YAlO3 (R-3c) (+1.5% biaxial strain in the (0001) plane) was studied in SevenNet-0+D3(BJ) (machine-learned potential), where its V/N equals 10.4 Å³/atom. Experimentally, unstrained YAlO3 (P63/mmc) has a volume of 12.34 Å³/atom (diffraction).
Within PBEsol, Cd5Be2S7 (R3m) is found to have an electron band mass of 0.18 mₑ.
Within PBEsol, WC-type VN (P-6m2) is found to have a ⟨vF⟩ of 2.544 10⁵ m/s.
Hf3Nb3C4 (P3m1) (at 16 GPa) was studied in r2SCAN, where its V/N equals 13.1 Å³/atom.
SnSi5 (P2_1/m) (-2% biaxial strain in the (001) plane) was studied in r2SCAN, where its longest Si–neighbour distance in the first coordination sphere equals 2.583 Å and its ε⊥ (normal to the (001) plane) equals 1.090 %.
Within PBEsol, CsKPb2Cl6 (P4/mmm) (on the lattice of CsKSn2Cl6) is found to have a calculated minimum direct band gap of 1.581 eV.
Within PBEsol, BaSn3 (Pm-3m) is found to have a frequency of the lowest Γ-point optical mode (negative values denote imaginary frequencies) of -56.90 cm⁻¹.
Within PET-OMAD-S (machine-learned potential), TaWMo2 (P2/m) (+2% biaxial strain in the (001) plane, other dimensions held) is found to have a strain energy Es of 21.01 meV/atom and an average in-plane stress (tensile positive) of 10.15 GPa.
LiPSe2 (Cm) was studied in PBE, where its V/N equals 20.9 Å³/atom.
Within PET-OMat-S (machine-learned potential), Co8GeSi7 (Pm) is found to have a B0 of 176 GPa.
MnPtP (P-62m) was studied in PBE, where its electronic density of states near the Fermi level (within about 0.2 eV) equals 0.660 states/eV per atom, its spin polarisation of the electronic states near the Fermi level equals -9.84 % and its largest single-site spin moment (m_max) equals 3.249 μB.
Within PBE+D3(BJ), a 2D sheet of antimony(III) telluride (Sb2Te3) (-1.5% biaxial strain in its plane) is found to have an ionization potential (IP) of 4.69 eV.
SnGe (R-3m) (+3% biaxial strain in the (0001) plane) was studied in PET-MAD-S 1.6 (machine-learned potential), where its V/N equals 30.6 Å³/atom.
Within PBEsol, PtPb (P6_3/mmc) is found to have a crystal density of 15.24 g cm⁻³, a mean nearest-neighbour distance of 2.785 Å, a cell length a of 4.303 Å, a cell length c of 5.467 Å and a mean distance d_avg of the 6 nearest atoms from the Pb site of 2.836 Å. In the lab, PtPb (P63/mmc) shows a = 4.258, c = 5.467 Å (anti-NiAs type, 298 K).
Al4PAs3 (Pmm2) was studied in PBEsol, where its enthalpy of formation equals -0.46 eV atom⁻¹.
NbW3S8 (Pmm2) (+2.25% shear strain between [100] and [001]) was studied in PBE+D3(BJ), where its calculated VBM–CBM gap equals 0.00 eV.